DFT results

We ran r2SCAN+rVV10 on LuBiB15C11N15H26Te3 [P1] and found that its average volume per atom is 10 Å3/atom.

When Mg2Si (Fm-3m) is measured, the volume is 21.22 Å³/atom (diffraction). We ran r²SCAN on Mg2Si [R-3] and found that its average volume per atom is 24 Å3/atom.

We ran a calculation of the electrons' pair interaction (RPA screening on LDA's bands) on Ba2TlBi2 [Immm] and found that its Coulomb parameter μ is 0.43.

When ZrCuSiAs-type LaZnAsO (temperature: 300) is calculated with r²SCAN, the κ_L along the highest-κ direction at 300 K (r2SCAN, BTE) is 7.36 W/mK, the r2SCAN-BTE orientationally averaged lattice thermal conductivity at 300 K in the isotopically pure limit is 5.98 W/mK, the relative weight of four-phonon processes in the scattering of heat-conducting phonons at 300 K (r2SCAN Boltzmann transport) is 6.7 %, the mean free path above which phonons carry half of the heat at 300 K (Boltzmann transport, r²SCAN) is 20.0 nm, the BTE-calculated LTC along the a axis at 300 K using r2SCAN is 7.36 W/mK and the κ_ph(300 K) parallel to b from the Peierls–Boltzmann equation at the r²SCAN level is 7.36 W/mK.

When Na1 Si2 (tetragonal) is measured, the density is 1.32 g/cm³. We ran r²SCAN on Na1 Si2 [P4₁32, #213] and found that its mass density is 2.03 g/cc, its E_coh is 3.37 eV/atom and its total density of states (TDOS) at E_F is 0.028 per eV per atom.

We ran r2SCAN+U on the Cu1 Mo1 O2(01-12) surface [R-3m, #166] and found that its surface energy γ is 1.1 J m⁻².

When Ge1 Sb1 Sc1 Te4 [Pnma, #62] (element: Ge) is calculated with r2SCAN, with a core hole, the mean Ge 3d5/2 BE (with core hole) is 29.69 eV and the ΔE_B of Ge 3d5/2 (max − min over sites) is 0.00 eV.

When Ir2 O6 Pt1 Rb1 [Cmmm, #65] is calculated with r²SCAN, the elastic shear modulus is 83 GPa and the Young's modulus E is 218 GPa.

We ran r²SCAN on O12 Si3 Ta2 Tl2 [P2₁3, #198] (temperature: 300) and found that its c-axis lattice thermal conductivity at 300 K from the Boltzmann transport equation with r2SCAN is 0.84 W/mK.

We ran a model fitted to full electron-phonon transport (PBEsol, on bands fitted to HSE06's, with spin-orbit coupling) on C2 Ge1 Si1 [P3m1, #156] (carriers: holes) and found that its p-type PF_max (averaged over directions, model fitted to full electron-phonon matrix elements) is 33 μW/(cm K²).

We ran the Boltzmann equation for a metal (on r2SCAN's electron-phonon coupling, with PBEsol's spin-orbit correction) on AcMg2Cd4 [I4/mmm] and found that its electronic mean free path ℓ at T = 300 K from r²SCAN, with any spin–orbit coupling correction included is 8.3 nm, its r2SCAN electron-phonon resistivity at 300 K, SOC-corrected where applicable is 25.61 μΩ cm, its r2SCAN resistivity of a square wire of width 8 nm at 300 K, including any spin-orbit correction is 34.9 μΩ cm, its electron momentum relaxation time at 300 K (Drude model) is 10.0 fs, its ρ_max/ρ_min over directions (r2SCAN, SOC-corrected where applicable) is 1.31 and its ρ_ph(300 K) along the best-conducting direction (r2SCAN, SOC-corrected where applicable) is 21.52 μΩ cm.

We ran rev-vdW-DF2 on AgTe5 [Cmcm] and found that its net spin moment is 0.0 μ_B/atom.